- InAl<sub>2</sub>GaSb<sub>3</sub>As (space group Pm), ε<sub>biax</sub> = -1% in the (001) plane: r2SCAN atomic volume 28.6 Å³ per atom
- C<sub>6</sub>H<sub>7</sub>NTe<sub>3</sub> (space group P2<sub>1</sub>/m): HSE06+D3 Te-site bond distance averaged over the first neighbor shell 2.053 Å
- bcc iron (space group Im-3m), parallel spin alignment: PBEsol calculated bandgap 0.00 eV; vs measured: Fe (Im-3m): band gap 0 eV (a metal, no gap)
- Fe<sub>6</sub>CSi<sub>2</sub> (space group P-62m), ferromagnetic configuration: r2SCAN calculated bandgap 0.00 eV
- Co<sub>4</sub>PtNiAl<sub>2</sub> (space group Cmmm): MACE-MPA-0 (machine-learned potential) enthalpy of formation -0.30 eV per atom
- Zr<sub>2</sub>Ti<sub>2</sub>CN<sub>3</sub> (space group R3m), +1.2% axial strain in the [0001] direction: r2SCAN density of electronic states g(E) within roughly 0.2 eV on either side of the Fermi level 0.343 states/eV per atom, strain energy per atom 1.854 meV/atom, applied uniaxial stress (σ > 0 for tension) 4.708 GPa
- Hf<sub>5</sub>TiC<sub>4</sub>N<sub>2</sub> (space group C2/m): r2SCAN atomic volume 11.8 Å³ per atom
- La<sub>2</sub>Y<sub>3</sub>PdPt (space group P-1), ε<sub>biax</sub> = -0.75% in the (001) plane: r2SCAN maximum first-shell bond length around yttrium 3.056 Å, (001) out-of-plane strain 0.716 %
- SnMoS<sub>2</sub>Se<sub>2</sub> (space group Pm), under 4 GPa pressure: r²SCAN+rVV10 atomic volume 20.8 Å³ per atom
- Ba<sub>4</sub>SbTe<sub>2</sub>I (space group Cmme): PBEsol (remark: doubtful: it relaxed to a cell whose proportions differ from the given one's by over 8%) energy per atom referenced to the I4/mmm atomic arrangement 13.54 meV/atom
- Ga<sub>4</sub>BNAs<sub>4</sub> (space group Imm2): r2SCAN ρ 5.402 g/cm3, mean nearest-neighbour distance 2.260 Å, length of lattice vector a 3.696 Å, b-axis lattice constant 3.768 Å, c lattice constant 26.63 Å, mean N-site bond distance (CN = 4) 2.066 Å
- ZrMo<sub>2</sub>SnTe<sub>8</sub> (space group P2/m), under 4 GPa pressure: r2SCAN density of electronic states g(E) within roughly 0.4 eV on either side of the Fermi level 0.569 states/eV per atom